With PET-OMat-S (machine-learned potential), we obtain for B4 magnesium selenide (at 4.5 GPa) an average volume per atom of 24.8 Å³/atom.
With PBEsol+D3, we obtain for cubic barium dichloride (Fm-3m, no. 225) (at 4 GPa) a hole effective mass (harmonic mean over directions) of 0.959 m₀.
With PBE, we obtain for CrB-type vanadium monoboride an average volume per atom of 9.1 Å³/atom. When VB (Cmcm) is measured, the volume is 9.16 Å³/atom (295 K, diffraction).
Calculations on W2Mo (I4/mmm) with PBEsol yield an average volume per atom of 15.6 Å³/atom.
Calculations on ScAl2N3 (P3m1) with HSE06 yield a calculated electronic band gap of 4.16 eV.
With GW (G₀W₀@PBE), we obtain for B2AsSb (P-4m2) a calculated minimum direct band gap of 1.364 eV.
With rSCAN, we obtain for AlGa₂ScN₄ (Cmmm, no. 65) an average volume per atom of 9.6 Å³/atom.
Calculations on NaTl-type ZnLi (Fd-3m, no. 227) with optB88-vdW yield an average volume per atom of 14.2 Å³/atom. When ZnLi (Fd-3m) is measured, the volume is 15.14 Å³/atom (diffraction).
With RPBE, we obtain for CrB-type niobium monoboride an average volume per atom of 11.6 Å³/atom. In the lab, it shows a volume of 11.39 Å³/atom (diffraction).
Calculations on zinc-blende GeC (F-43m) with PBEsol yield a bulk modulus of 186 GPa.
Calculations on PtAl4 (I4/mmm) with PET-OMAD-S (machine-learned potential) yield an isotropic shear modulus μ (Hill approximation) of 41.27 GPa, a Young's modulus (Voigt–Reuss–Hill average) of 108.9 GPa, an elastic stiffness c11 of 143.8 GPa, an elastic stiffness c12 of 79.30 GPa, an elastic stiffness c13 of 70.86 GPa and an elastic stiffness c33 of 179.0 GPa.
Calculations on tin(IV) oxide (I-42d, no. 122) with PBEsol yield an electron effective mass of 0.50 m₀. As measured, SnO2 (P42/mnm) has an electron mass of 0.3 m_e (density-of-states).
With WC, we obtain for Au2S (Pn-3m) a calculated electronic band gap of 2.16 eV.
Calculations on ordered Nb₀.₅Ta₀.₅C (P4/nmm, no. 129) (on the lattice of HfTaC2) with PBEsol yield an avg. NN distance r_NN of 2.245 angstrom and a mean Nb-site bond distance (CN = 6) of 2.263 angstrom.
With PET-OMAD-S (machine-learned potential), we obtain for zinc-blende Si₀.₅Ge₀.₅ a bulk modulus of 77 GPa.
With PBEsol, we obtain for ZrSiC₂ (R3m, no. 160) (at 20 GPa) a calculated minimum direct band gap of 0.925 eV.